Computed values

We ran r2SCAN with HSE06 band edges on Eu on Ca's site in CaMgGe2O6 (space group C2/c) and found that its transition level above valence band (+1/0) is 3.24 eV and its transition level below conduction band (+1/0) is 1.93 eV. We ran r2SCAN with HSE06 band edges on the Cu(Rh) defect in delafossite CuO₂Rh (remark: further charges may be stable) and found that its unpaired electrons (charge 0) is 2, its unpaired electrons (charge -1) is 1 and its unpaired electrons (charge -2) is 0.00. When the neutral V(Fe) defect in CaFe₃O₁₃P₃ (space group P2₁/m) (lattice site 2a (0 0 0), μ_Fe at the Fe-rich limit) is calculated with r2SCAN+U, the change of net moment is -3.8 μB. When the (110) surface of MnCoAl2 (space group P4/mmm) (ending in half a plane of Al over MnCo) is calculated with r²SCAN, the outer atoms move out from slab middle (Al) is -0.08 Å. We ran r²SCAN on the (011) surface of KLi2BO3 (space group Pnma) (ending in Li over K, from the bulk band edges) and found that its electron affinity is -0.75 eV. When the B(Si)-V(O) associate in quartz (silicon dioxide) (space group P3₂21) is calculated with HSE, the binding energy (positive if they attract) (Fermi level at the valence band's top) is 2.64 eV, the binding energy (positive if they attract) (Fermi level at mid-gap) is 1.92 eV, the binding energy (positive if they attract) (Fermi level at the conduction band's bottom) is -0.19 eV and the binding energy (positive if they attract) (between neutral defects) is 3.18 eV. We ran r²SCAN on the (001) surface of TaNb3Ru4 (space group P4/mmm) (ending in half a plane of Nb over Ru) and found that its tensile surface stress averaged over directions is 2.6 N/m. We ran r2SCAN with HSE06 band edges on the Li(Ca) defect in Ca₃S₂Se (space group P3̄m1) (Wyckoff position 2d (1/3, 2/3, 0.33)) (remark: further charges may be stable) and found that its unpaired electrons (charge 0) is 1 and its unpaired electrons (charge -1) is 0.00. We ran HSE on CaO₆PdPt₂(131) surface (space group Cmmm) (outermost layer O, subsurface PdPt, from the bulk band edges) and found that its electron affinity is 3.42 eV. We ran r²SCAN on Ba₄O₆Zr(112̄0) surface (space group R3̄c) (outermost layer 2 Ba, subsurface 2 O) and found that its tensile surface stress averaged over directions is 0.5 N/m. We ran HSE on the (0001) surface of Ta2O3(SeO4)2 (space group R-3m) (ending in O over Se, from the bulk band edges) and found that its ionization energy is 10.39 eV. We ran HSE on the Al(Sn) defect in In₄O₁₂Sn₃ (space group P1) (at (0.4, 0.69, 0.86), Wyckoff 1a) and found that its transition level above valence band (+3/+2) is 0.80 eV, its transition level below conduction band (+3/+2) is 1.94 eV, its transition level above valence band (+2/+1) is 0.91 eV, its transition level below conduction band (+2/+1) is 1.83 eV, its transition level above valence band (+1/-1) is 1.41 eV and its transition level below conduction band (+1/-1) is 1.34 eV. Experiment gives Ag3F8 (P21/c) a volume of 13.71 Å³/atom (diffraction). We ran r²SCAN on Ag₃F₈ (space group P2₁/c) and found that its volume is 13.6 Å³/atom. We ran r2SCAN+rVV10 on BrClFSm (space group R3m) and found that its energy of formation is -3.15 eV/atom. When cotunnite-type calcium hydride(001) surface (outermost layer H, subsurface Ca) is calculated with r²SCAN, the surface energy is 0.70 J/m2. We ran r2SCAN+rVV10 on ordered Sn₀.₂₅Ge₀.₇₅Te(110) surface (space group Pmn2₁) (outermost layer half a layer of Te, subsurface Ge, from the bulk band edges) and found that its electron affinity is 3.97 eV. When the Li(Mg) defect in gamma-magnesium orthosilicate is calculated with r2SCAN with HSE06 band edges (remark: further charges may be stable), the transition level above valence band (0/-1) is 1.87 eV and the transition level below conduction band (0/-1) is 5.11 eV. We ran r²SCAN on a (201̄)-oriented surface of molybdenum diarsenide (MoAs₂) (space group C2/m) (outermost layer As, subsurface As and Mo) and found that its outer atoms move out from slab middle (As) is 0.03 Å. When the Vac(O) defect in BiO₁₁Sr₂V₃ (space group P1̄) (2i, frac. coords. 0.47 0.66 0.41, growth conditions minimizing the defect's E_form) is calculated with r2SCAN with HSE06 band edges (remark: further charges may be stable), the formation energy with Fermi level at valence band top (charge +2) is -4.46 eV and the formation energy with Fermi level at valence band top (charge +1) is -1.79 eV. When the F(O) defect in zinc orthostannate (Zn₂SnO₄) (space group Cmmm) (4j position, fractional coordinates 0, 0.28, 0.5, at the defect's most favourable allowed chemical potentials) is calculated with r2SCAN with HSE06 band edges, the formation energy with Fermi level in mid gap is -1.01 eV. When Hg on S's site in Rb2Hg3S4 (space group Ibam) is calculated with r2SCAN+rVV10 with HSE06 band edges (remark: further charges may be stable), the transition level above valence band (+2/0) is 1.53 eV, the transition level below conduction band (+2/0) is 1.19 eV, the transition level above valence band (0/-2) is 2.21 eV, the transition level below conduction band (0/-2) is 0.51 eV, the transition level above valence band (-2/-4) is 2.70 eV and the transition level below conduction band (-2/-4) is 0.03 eV. We ran HSE on the (11-1) surface of Lu2O2(O2) (space group C2/m) (ending in O over O and Lu, from the bulk band edges) and found that its ionization energy is 6.78 eV. When AuIn₄PdSr₂(100) surface (space group Amm2) (outermost layer SrAu, subsurface In) is calculated with r²SCAN, the work function is 2.59 eV. We ran r2SCAN with HSE06 band edges on the V(Li) defect in Li₇O₆Ta (space group R3) (Wyckoff 9b, (x, y, z) = (0.02, 0.73, 0.56)) (remark: further charges may be stable) and found that its emission width at 300 K (electron capture at charge 0) is 0.77 eV.